Calculated properties

Task: estimate the DFT (PBE) result for the cubic CdSe(110) surface [F4̄3m] (12.9 Å film).
Answer: ionization energy 5.60 eV
Experiment gives CdSe (phase not stated) an ionisation energy of 6.62 eV (single crystal, (110) face, 1x1 surface).

Task: estimate the DFT (PBE) result for the ilmenite NiTiO₃(0001) surface [R3̄] (18.4 Å film).
Answer: ionization energy 6.88 eV

Q: What does DFT (PBEsol) give for the (001) surface of TiO2 [Pnma] (9.0 Å film)?
A: The ionization energy is 6.64 eV.
In the lab, TiO2 (P42/mnm) shows an ionisation energy of 7.36 eV (single crystal, (001) face, photoelectron spectroscopy).

Task: estimate the DFT-LDA result for a sheet of 1T-PtSe2 [P-3m1] (2 layers).
Answer: ionization energy 5.16 eV

Task: estimate the r2SCAN+rVV10 result for an atomically thin sheet of GeBi₂Te₄ [R3̄m] (1 layer).
Answer: ionization energy 5.39 eV

Task: estimate the BLYP result for the beta-TaNO(010) surface (10.1 Å film).
Answer: ionization energy 2.82 eV

Task: estimate the DFT (PBEsol) result for P substituting for C in a sheet of C (1 in 32).
Answer: ionization energy 4.42 eV

Task: estimate the HSE06@PBE result for an atomically thin sheet of SnO [Pmn2₁] (2 layers).
Answer: ionization energy 5.78 eV
In the lab, SnO (P4/nmm) shows an ionisation energy of 4.65 eV (film, p-type, measured in air, photoelectron spectroscopy in air).

Q: What does HSE06@PBE give for the ferroelectric LiNbO₃(112̄0) surface [R3c] (10.1 Å film)?
A: The ionization energy is 8.14 eV.

Task: estimate the DFT-LDA result for the InSc₂N₃(101̄0) surface [P3̄m1] (8.4 Å film).
Answer: ionization energy 4.12 eV

Q: What does LAK give for the (001) surface of KSbS2 [C2/c] (8.8 Å film)?
A: The ionization energy is 4.78 eV.

Task: estimate the HSE06 hybrid DFT result for the NaH(110) surface [Fm3̄m] (10.2 Å film).
Answer: ionization energy 4.88 eV

Q: What does DFT-LDA give for the CuPt-ordered In₀.₅Ga₀.₅As(112̄0) surface [R3m] (8.4 Å film)?
A: The ionization energy is 5.12 eV.

Task: estimate the DFT (PBE) result for the (001) surface of rutile MgF2 [P42/mnm] (10.8 Å film).
Answer: ionization energy 7.84 eV

Task: estimate the DFT (PBEsol) result for the (110) surface of AgGaTe2 [I-42d] (6.7 Å film).
Answer: ionization energy 5.26 eV

Q: What does DFT (PBEsol) give for the (110) surface of Y2ScInN4 [P4mm] (9.5 Å film)?
A: The ionization energy is 3.53 eV.